Calculated properties

1. Mo (Im-3m), (110) surface, 13.2 Å film: GGA-PBE work function φ 4.03 eV; vs lab value: work function 4.95 eV ((110) face)
2. InTe, (001) film, about 9 Å thick, with Zn for the outermost In: RPBE work function φ 4.10 eV
3. TaTe₄ (P4/mcc), (110) surface plane, 18.4 Å film: r2SCAN meta-GGA work function φ 3.94 eV
4. Sb, (0001) film, about 11 Å thick: PBE+D3(BJ) (remark: doubtful) work function φ 4.41 eV
5. beta-BFe, (001) surface plane, 7.9 Å film: GGA-PBEsol work function φ 4.84 eV; vs lab value: BFe (Pnma): work function 3.6 eV
6. delta-Pd2Al3 (P-3m1), (0001) surface, 10.4 Å film: GGA-PBE work function φ 4.02 eV
7. SSeTi (P3m1), sheet, 2 layers: DFT-LDA work function φ 5.82 eV
8. ZrPtSi (Pnma), (001) surface, 7.5 Å film: DFT-LDA work function φ 3.81 eV
9. CuIn₄ (Ccce), (110) surface plane, 11.0 Å film: DFT-LDA work function φ 4.30 eV
10. CoNiPd (P3m1), (112̄0) surface plane, 5.2 Å film: GGA-PBEsol work function φ 4.63 eV
11. hcp Ir (P6₃/mmc), (101̄0) surface plane, 11.9 Å film: r2SCAN+rVV10 work function φ 5.60 eV; vs lab value: Ir (Fm-3m): work function 5.6 eV
12. NiCuO4 (Imma), (110) surface, 4.0 Å film: GGA-PBE work function φ 6.60 eV
13. NaSnS2 (R-3m), (11-20) surface, 5.8 Å film: GGA-PBEsol work function φ 4.55 eV
14. GeNiPd (P4/nmm), (001) surface plane, 12.4 Å film: GGA-PBE work function φ 4.35 eV
15. Pt₃Te₂ (I4/mmm), sheet, 2 layers: rev-vdW-DF2 work function φ 3.44 eV
16. CHfNNb (P6̄m2), (112̄0) surface plane, 5.6 Å film: GGA-PBEsol work function φ 2.96 eV